Q: What does PBE0 give for rhombohedral ordered Mg0.375Cd0.625Se0.25Te0.75 (R3m)?
A: The calculated smallest direct gap is 2.154 eV.

Q: What does PBE give for YAlO3 (R32) (remark: doubtful)?
A: The hole mass (harmonic mean over directions) is 1.713 m_e.

Task: estimate the PBE result for monoclinic Au4PO4I (C2/m).
Answer: density of states within about 0.2 eV of the Fermi level 0.495 states/eV per atom

Task: estimate the MACE-MPA-0 (machine-learned potential) result for Mg3ZnO4 (R-3m).
Answer: lowest optical phonon at the zone centre (negative if imaginary) 115.0 cm⁻¹

Task: estimate the PBEsol result for rhombohedral ScYLu2O6 (R32) (at 12 GPa) (remark: doubtful).
Answer: volume 12 Å³ per atom

Task: estimate the MACE-MPA-0 (machine-learned potential) result for tetragonal In2NAs (P-4m2) (remark: without LO-TO splitting).
Answer: top optical phonon 384 cm⁻¹

Task: estimate the PBE+D3(BJ) result for monoclinic CuAlCl4 (P2/m).
Answer: volume 21 Å³ per atom
Experimentally, CuAlCl4 (Pna21) has a volume of 25.06 Å³/atom (293 K, diffraction).

Task: estimate the PBEsol result for CuHfTiSb3 (Pmm2).
Answer: lattice constant a 3.760 Å, lattice constant b 3.847 Å, lattice constant c 8.332 Å, density 9.027 g/cm³ and mean distance to the nearest neighbour 2.802 Å

Task: estimate the r2SCAN result for orthorhombic PbGeO4 (Cmmm) (in the TiGeO4 lattice).
Answer: calculated smallest direct gap 1.379 eV

Task: estimate the PW91 result for hexagonal WNbTe4 (P-6m2).
Answer: density of states within about 0.2 eV of the Fermi level 0.574 states/eV per atom

Q: What does PBE give for rhombohedral ordered Ga0.5Al1.5O3 (R-3)?
A: The energy of formation is -2.7 eV per atom.

Task: estimate the PW91 result for Sr2HfSnO6 (Fm-3m).
Answer: calculated smallest direct gap 4.125 eV